First-principles data

RbLiO in Pnma by HSE -> calculated smallest valence-to-conduction band separation at the same k-point 3.88 eV
InSiTe in R-3m by r²SCAN+rVV10 -> B0 31 GPa
Ba3Al2Sb4 in Pnma by HSEsol -> volume 33.8 Å³ per atom
CdVO3Cl in Pnma by HSE -> volume 16.8 Å³ per atom
LaIrGe3 in I4mm by the bands' velocities (r²SCAN, with PBEsol's spin-orbit correction) -> plasma energy ħω_p (r2SCAN) 3.62 eV
Cr3BO6 in Pnma by r²SCAN -> modulus of rigidity (G) 123 GPa, E 310 GPa
Fe2Ga3Si in Fd-3m by r²SCAN -> B0 114 GPa
tetragonal ZrO2, (101)-oriented surface by r²SCAN -> γ_surf 1.24 J/m² [measured: ZrO2 (tetragonal, P42/nmc): mean surface energy = 0.9 J/m² (powder, nanostructure, surface enthalpy, nanocrystalline, area from XRD crystallite size, oxide melt solution calorimetry)]
Cs2S5 in P212121 by a fit to the RPA's screening (on r²SCAN's bands) -> inverse screening length 1.20 Å⁻¹
La4PtSe3 in Cmmm by r²SCAN+rVV10 -> mass density 7.26 g/cm³, energy relative to competing phases 26 meV per atom, cohesive energy per atom 5.88 eV per atom, Fermi-level density of states 0.59 per eV per atom
RbCu2TaTe4 in Ama2 by r²SCAN+rVV10 -> heat of formation -0.53 eV per atom
Fe6Co in R-3m, (10-17) surface by r²SCAN -> work function Φ 4.89 eV
C11b Zr2Cu by r²SCAN -> volume 19.3 Å³ per atom [measured: volume = 19.33 Å³/atom (diffraction)]
KIn2Sb2 in P63/mmc by r²SCAN+rVV10 -> modulus of rigidity (G) 12 GPa, E 32 GPa
Co2Ni3 in I4/mmm by r²SCAN -> maximum on-site magnetic moment 2.00 Bohr magnetons, magnetic polarization J 1.29 T, Fermi-level spin polarization magnitude 63 %, lowest energy among non-FM spin configurations, referenced to FM 34 meV per magnetic atom [measured: Ni0.6Co0.4 (alloy, fcc, Fm-3m): saturation magnetisation = 1.16 T]
luzonite-type InGa3P4 in P-43m by HSE -> calculated smallest valence-to-conduction band separation at the same k-point 2.08 eV
Bi3FeO7 in P21, (10-2)-oriented surface by r²SCAN+U -> ionisation energy 5.33 eV
SrPd2Ga2 in P4/nmm, (102) surface by r²SCAN -> γ_surf 1.00 J/m²
Zr2Ni2Cu in Immm, (013)-oriented surface, nonmagnetic calculation by r²SCAN -> work function Φ 3.78 eV
FeAlTiO5 in Cmc21 by r²SCAN+U -> mass density 4.04 g/cm³, energy relative to competing phases 35 meV per atom
HfZr2C2 in C2/m by r²SCAN -> mass density 8.27 g/cm³, energy relative to competing phases 3 meV per atom, cohesive energy per atom 7.50 eV per atom, Fermi-level density of states 0.37 per eV per atom
HfPd15Sn4 in P4/mmm by r²SCAN+rVV10 -> volume 15.8 Å³ per atom
MgRhBi in P42/mnm by r²SCAN+rVV10 -> heat of formation -0.31 eV per atom
double perovskite Ba2ZnWO6 by r²SCAN -> volume 13.4 Å³ per atom [measured: volume = 13.37 Å³/atom (diffraction)]
BiScTe3 in R3m by MPB, on r²SCAN with the gap of HSE06 -> shortest wavelength with anomalous dispersion in a waveguide 949 nm
Li3MnO3 in P42/mnm by r²SCAN -> maximum on-site magnetic moment 3.02 Bohr magnetons, magnetic polarization J 0.00 T, lowest energy among non-FM spin configurations, referenced to FM -96 meV per magnetic atom
TlIn3Se4 in I422, (110)-oriented surface by r²SCAN+rVV10 (remark: may be polar) -> γ_surf 0.65 J/m²
Ba3(BO3)P in P63/mmc by r²SCAN -> magnetic moment 0.00 μB per atom
Ba3W2O9 in R-3c, temperature: 900, bands: hse06, doping: 19 by Boltzmann transport with scattering in proportion to the density of states (r²SCAN's bands fitted to HSE06's, with spin-orbit coupling) -> S (ne = 10¹⁹ cm⁻³, T = 900 K, τ⁻¹ ∝ DOS) -592 μV/K, p-type Seebeck coefficient S (10¹⁹ cm⁻³, 900 K, DOS-proportional scattering) 549 μV/K
MgAgAs-type ScAuSn by r²SCAN+rVV10 -> heat of formation -0.86 eV per atom
SrPo in Fm-3m by r²SCAN+rVV10 -> mass density 6.23 g/cm³, energy relative to competing phases -368 meV per atom, cohesive energy per atom 3.96 eV per atom [measured: density = 6.3 g/cm³ (halite type)]
Cu2CoO4 in Fd-3m by r²SCAN+U -> maximum on-site magnetic moment 2.28 Bohr magnetons, magnetic polarization J 0.17 T, Fermi-level spin polarization magnitude 12 %, lowest energy among non-FM spin configurations, referenced to FM -107 meV per magnetic atom